r2SCAN gives the (01-13) PtTe5 surface (space group P-3m1) an E_vac − EF of 4.8 eV.
r2SCAN predicts that the (11-1) Fe5B2 surface (space group C2/c) has an E_vac − EF of 4.3 eV.
r2SCAN gives the (001) PtSr2As2 surface (space group C2/m) an E_vac − EF of 2.8 eV.
r2SCAN gives the (11-21) Cd2Ag3Ba surface (space group P6/mmm) an E_vac − EF of 3.3 eV.
r2SCAN+rVV10 gives the (11-20) Be2Nb surface (space group P63/mmc) an E_vac − EF of 4.8 eV.
r2SCAN predicts that the (122) AlCu5Pd4 surface (space group P-1) has an E_vac − EF of 4.8 eV.
r2SCAN gives the (111) surface of Sc5Si6 (space group Cmmm) an E_vac − EF of 4.1 eV.
r2SCAN gives the (100) Sn2GaPtBa surface (space group I4mm) an E_vac − EF of 3.8 eV.
r2SCAN predicts that the (101) IrYSi surface (space group Pnma) has an E_vac − EF of 2.9 eV.
r2SCAN predicts that the (310) Zr4ScN surface (space group C2/c) has an E_vac − EF of 3.5 eV.
r2SCAN predicts that the (112) SnCo4Mn3 surface (space group I4/mmm) has an E_vac − EF of 4.0 eV.
r2SCAN predicts that the (112) IrScGe surface (space group Pnma) has an E_vac − EF of 4.2 eV.
r2SCAN predicts that the (11-22) surface of C40 TaSi2 (space group P6422) has an E_vac − EF of 4.6 eV. Measurements on TaSi2 (P6422) find a work function of 4.75 eV.
r2SCAN+rVV10 predicts that the (113) Bi3HgLi4 surface (space group P4/mmm) has an E_vac − EF of 3.8 eV.
r2SCAN predicts that the (001) Ru2EuAs2 surface (space group I4/mmm) has an E_vac − EF of 2.2 eV.
r2SCAN gives the (001) Sc5SbS4 surface (space group Immm) an E_vac − EF of 4.1 eV.
r2SCAN predicts that the (102) surface of BaPdIn6 (space group P4/mmm) has an E_vac − EF of 3.9 eV.
r2SCAN+rVV10 predicts that the (013) Sn2NiY3 surface (space group Pnma) has an E_vac − EF of 3.8 eV.
r2SCAN predicts that the (001) Mn2YGe2 surface (space group I4/mmm) has an E_vac − EF of 3.1 eV.
r2SCAN predicts that the (111) AlIn4Zr5 surface (space group P4/mmm) has an E_vac − EF of 3.8 eV.
r2SCAN predicts that the (110) OsTaZr surface (space group Imma) has an E_vac − EF of 3.9 eV.
r2SCAN gives the (310) Sc5BS4 surface (space group I4/m) an E_vac − EF of 3.0 eV.
r2SCAN gives the (10-1) Zr4YN6 surface (space group C2/m) an E_vac − EF of 2.3 eV.
r2SCAN+rVV10 gives the (110) In5Au3Ca2 surface (space group Cmc21) an E_vac − EF of 3.6 eV.